First-principles data

* InGaS$_3$ in P6$_1$: r2SCAN calculated band gap 2.7 eV; vs lab value: band gap 2.73 eV (imaging spectroscopic ellipsometry)
* mercury(II) molybdate (HgMoO$_4$) in C2/c: HSE06 calculated band gap 3.5 eV
* Pb$_5$HgS$_6$ in C2/m, -1.6% biaxial strain in the (001) plane: HSE06 calculated band gap 1.1 eV
* C$_3$HClTe$_3$ in P2$_1$/c, at 2 GPa: HSE06+D3(BJ) calculated band gap 1.2 eV
* TaPd$_2$In in P4/mmm: vdW-DF-cx calculated band gap 0.0 eV
* MoPt$_3$S$_8$ in C2/m: GFN1-xTB (tight binding) calculated band gap 0.0 eV
* K2MnF4 in Fmmm, on the lattice of Rb2MnF4: PBEsol calculated band gap 1.9 eV
* Y4Sb3S in Pmm2, on the lattice of Y4Sb3Se: PBEsol calculated band gap 0.0 eV
* MnRuRhGa in R3m, at 3 GPa: HSE06 calculated band gap 0.0 eV
* LiNbO3-type zinc metastannate, +1.5% biaxial strain in the (11-20) plane: PBE0 calculated band gap 3.6 eV; vs lab value: unstrained ZnSnO3 (R3c): band gap 3.4 eV
* MnCoC$_2$ in Amm2, at 6 GPa: HSE06 calculated band gap 0.0 eV
* double perovskite Ba2MgUO6: r2SCANh calculated band gap 3.3 eV
* SnCdSe$_2$ in P3m1, on the lattice of PbCdSe2: evGW0@r2SCAN calculated band gap 1.1 eV
* BaSrHg$_2$Sb$_2$ in P-3m1, at 6 GPa: LAK calculated band gap 0.0 eV
* NbCo$_2$Pt in P4/mmm, on the lattice of VCo2Pt: PBEsol calculated band gap 0.0 eV
* Cd$_2$Zn$_3$S$_4$Te in R3m: r2SCAN (remark: doubtful: the gap is so narrow that the bands may be crossed or inverted) calculated band gap 0.0 eV
* Co$_2$Ag$_2$Ir$_3$ in Cm, +0.8% biaxial strain in the (001) plane: HISS calculated band gap 0.0 eV
* Mn$_2$Co$_4$AlGe in R-3m: optPBE-vdW calculated band gap 0.0 eV
* U4Ir4TlIn in P4/m: HSE06 calculated band gap 0.0 eV
* carbon dioxide (CO$_2$) in Pbcn: LDA calculated band gap 6.3 eV
* Cr$_4$FeIr$_4$ in Imm2: HSE06 calculated band gap 0.0 eV
* Sb$_2$STe$_2$ in Imm2, on the lattice of Ga2STe2: OFR2 calculated band gap 0.0 eV
* Ga$_6$PSb$_5$ in Pmmm: LDA (VWN) calculated band gap 0.0 eV
* NaRhSe$_2$ in R-3m: LDA calculated band gap 0.4 eV
* Mg$_8$SSe$_7$ in P3m1, -4.5% biaxial strain in the (0001) plane, other dimensions held: revPBE0 calculated band gap 4.8 eV
* As2Se3 in C2/m, +1% uniaxial strain along [010]: PBE0 calculated band gap 1.6 eV; vs lab value: unstrained As2Se3 (amorphous): optical gap 1.75 eV (approximate)
* MoAl$_5$ in P321: AM05 calculated band gap 0.0 eV
* BaSrY$_2$O$_5$ in P-1, -0.75% biaxial strain in the (001) plane: optPBE-vdW calculated band gap 3.1 eV
* Ge3Si2C3 in Fmm2: HSE06 calculated band gap 0.8 eV
* Al$_2$W$_2$O$_7$ in C2/m: r2SCAN+SOC calculated band gap 0.0 eV
* MnNi6Zn in P-6m2: OFR2 calculated band gap 0.0 eV
* Ti$_3$VC$_2$P$_2$ in P-3m1, +1.2% uniaxial strain along [0001]: PBEsol+DMFT calculated band gap 0.0 eV